Computed values

At the r2SCAN meta-GGA level, B3 Li1 [No. 127] shows a V/N of 9.2 Å^3/atom.
According to r2SCAN meta-GGA, Co9 Fe7 [No. 221] has a V/N of 11.3 Å^3/atom.
At the r2SCAN meta-GGA level, ordered YOBr0.5Cl0.5 [No. 99] shows a V/N of 19.5 Å^3/atom.
According to HSE06+D3, Ga1 Se1 [No. 12] has a V/N of 25.2 Å^3/atom. When Ga1 Se1 (P63/mmc) is measured, the volume is 24.24 Å³/atom (diffraction).
At the r²SCAN+U level, B2 Mn1 Mo1 O6 [No. 148] shows a V/N of 10.0 Å^3/atom.
According to r2SCAN meta-GGA, Au2 Ga1 Mn1 [No. 139] has a V/N of 16.5 Å^3/atom.
According to r2SCAN meta-GGA, TlBiHf2O6 [R3] has a V/N of 14.5 Å^3/atom.
At the DFT (PBE) level, Ge1 Rh2 [No. 62] shows a V/N of 14.2 Å^3/atom. As measured, Ge1 Rh2 (Pnma) has a volume of 13.73 Å³/atom (diffraction).
At the r2SCAN meta-GGA level, Be1 F4 K1 Li1 [No. 143] shows a V/N of 11.7 Å^3/atom.
At the r²SCAN+U level, Rb4NiO5 [P-1] shows a V/N of 21.0 Å^3/atom.
At the HSE06 hybrid DFT level, Ba1 Nb1 O6 Sc1 Sr1 [No. 82] shows a V/N of 13.5 Å^3/atom.
At the HSE06 hybrid DFT level, Al1 Lu1 O3 [No. 161] shows a V/N of 10.0 Å^3/atom.
According to r²SCAN+D3, ordered SrZr0.5Ti0.5Se3 [No. 11] has a V/N of 24.7 Å^3/atom.
At the r2SCAN meta-GGA level, Al1 Be4 C2 N1 [No. 156] shows a V/N of 7.7 Å^3/atom.
According to r2SCAN meta-GGA, Ni1 S8 Zr4 [No. 216] has a V/N of 21.3 Å^3/atom.
According to r2SCAN meta-GGA, Al1 Si1 Zr2 [No. 109] has a V/N of 18.8 Å^3/atom.
According to r2SCAN meta-GGA, Bi3 Cd4 K1 [No. 123] has a V/N of 32.6 Å^3/atom.
At the r2SCAN meta-GGA level, Hf2OsZn [Fm-3m] shows a V/N of 17.5 Å^3/atom.
At the r²SCAN+rVV10 level, Fe1 O4 Ta1 [No. 14] shows a V/N of 11.0 Å^3/atom.
At the HSEsol level, Pd1 Pt1 S2 [No. 47] shows a V/N of 18.2 Å^3/atom.
According to r2SCAN meta-GGA, Cu2 Ge2 O7 [No. 12] has a V/N of 11.3 Å^3/atom.
At the r2SCAN meta-GGA level, Mn1 Si3 Th1 [No. 107] shows a V/N of 17.2 Å^3/atom.
According to r2SCAN meta-GGA, ScMg2Cu [P4/nmm] has a V/N of 19.1 Å^3/atom.
At the DFT (PBE) level, Ge1 Lu1 Si1 [No. 141] shows a V/N of 19.4 Å^3/atom.